DFT results

MACE-MPA-0 (machine-learned potential) run on Mo₃Pd (Pm3̄m), on the lattice of Mo3Ni finished: bulk modulus = 344 GPa
PBEsol+D3(BJ) run on Al₃As₆Ga₂In (Cm) finished: calculated smallest direct gap = 0.896 eV
PBEsol run on rutile F₂Mn (P4₂/mnm) finished: largest spin moment on one atom = 4.871 μB [measured: ordered moment 5 μB (rutile, for Mn)]
PBE run on AlLa₃O₆ (R3̄) finished: calculated band gap = 3.96 eV
PBE run on Al₂GaNP₂ (P3m1), at 4.5 GPa finished: volume = 16.9 Å³ per atom
r2SCAN run on Ge₃Si₂Sn (I4̄m2) finished: hole mass (harmonic mean over directions) = 0.107 m_e
PET-OMAD-S (machine-learned potential) run on WTaRh3Al7 (P312) finished: energy of formation = -0.38 eV per atom
LDA run on CGeSi₃ (R3m), +3.6% biaxial strain in the (0001) plane finished: calculated band gap = 0.00 eV
PET-OMat-S+D3(BJ) (machine-learned potential) run on tetragonal GeO₂, +1.6% biaxial strain in the (001) plane, other dimensions held finished: energy relative to the unstrained cell = 6.191 meV/atom, mean in-plane stress, positive in tension = 6.069 GPa
optB88-vdW run on trigonal Se, -0.8% uniaxial strain along [11-20] finished: volume = 26.8 Å³ per atom [measured: unstrained Se (P3121): volume 27.26 Å³/atom (diffraction)]
r2SCAN run on cubic ZrO2 (Fm-3m), at 16 GPa (remark: without LO-TO splitting) finished: top optical phonon = 623 cm⁻¹ [measured: ZrO2 (monoclinic, P21/c) at ambient pressure: highest zone-centre phonon 757 cm⁻¹ (highest Raman-active mode, Raman spectroscopy)]
PBEsol run on wurtzite AlSb (P63mc), on the lattice of GaSb finished: mean distance to the nearest neighbour = 2.643 Å, mean distance from the Al site to its 4 nearest neighbours = 2.646 Å
MACE-MPA-0 (machine-learned potential) run on Al₂BiO₆Sc (I4̄2m), at 4 GPa finished: volume = 10.2 Å³ per atom
r2SCAN run on BiAs (R3m) finished: density = 8.221 g/cm³, mean distance to the nearest neighbour = 2.818 Å, lattice constant a = 4.193 Å, lattice constant c = 11.30 Å, mean distance from the Bi site to its 3 nearest neighbours = 2.818 Å
PBE run on orthorhombic perovskite NbO₃Rb finished: volume = 14.6 Å³ per atom [measured: volume 13.63 Å³/atom (300 K, diffraction)]
PBE+D3(BJ) run on MoReS₄ (P3̄m1), at 6 GPa finished: change in volume = -8.161 %
PBE run on AsCrNi (P6̄2m) finished: energy of formation = -0.20 eV per atom
PET-MAD-S 1.6 (machine-learned potential) run on AgAu₂ (Cmcm), +0.5% biaxial strain in the (001) plane finished: energy relative to the unstrained cell = 0.238 meV/atom, mean in-plane stress, positive in tension = 0.418 GPa
PBE run on spinel CdIn₂O₄, +0.75% biaxial strain in the (110) plane finished: calculated smallest direct gap = 0.941 eV
rev-vdW-DF2 run on rhombohedral graphite (C) (R3̄m) finished: volume = 8.7 Å³ per atom [measured: volume 8.74 Å³/atom (diffraction)]
SevenNet-0 (machine-learned potential) run on Cr₄FeMnS₈ (F4̄3m) (remark: not the ground state) finished: longitudinal speed of sound in a polycrystal = 4.450 km/s, transverse speed of sound in a polycrystal = 2.495 km/s, elastic Debye temperature = 316.1 K
PBEsol run on P₂Sn₃ (Pn3̄m) finished: density of states within about 0.2 eV of the Fermi level = 0.337 states/eV per atom
SevenNet-0 (machine-learned potential) run on CsCl-type IrLu finished: shear modulus (Hill average) = 31.24 GPa, Young's modulus (Hill average) = 87.66 GPa, elastic constant C11 = 176.6 GPa, elastic constant C12 = 138.3 GPa, elastic constant C44 = 43.34 GPa, Poisson's ratio (Hill average) = 0.403
HSE06@PBE run on wurtzite SZn (P6₃mc) finished: calculated smallest direct gap = 3.465 eV [measured: band gap 3.91 eV (2H, 2 K, gap at Gamma)]
PBEsol run on ordered Na₀.₅Li₀.₅S (P3m1), +1.5% biaxial strain in the (0001) plane, other dimensions held finished: calculated smallest direct gap = 1.171 eV
PBE run on MgO₆Sn₅ (Cm) finished: energy of formation = -1.45 eV per atom
PBEsol run on BNi₆Si₂ (P6̄2m) finished: density of states within about 0.2 eV of the Fermi level = 0.443 states/eV per atom
PBEsol run on tetragonal BaO₃Pb finished: energy of formation = -1.82 eV per atom
PBEsol run on LiPt₆Zn (P4/mmm) finished: energy of formation = -0.35 eV per atom
PET-OMat-S+D3(BJ) (machine-learned potential) run on Hf₂S₆Zr (C2/m), -4.5% biaxial strain in the (001) plane finished: lowest optical phonon at the zone centre (negative if imaginary) = 52.55 cm⁻¹
PBEsol run on Ag₄InMg₃ (R3̄m), -0.5% biaxial strain in the (0001) plane finished: volume = 17.8 Å³ per atom
PBEsol run on CdO₆Si₂Zn (R3), +2% uniaxial strain along [1-100] finished: volume = 9.9 Å³ per atom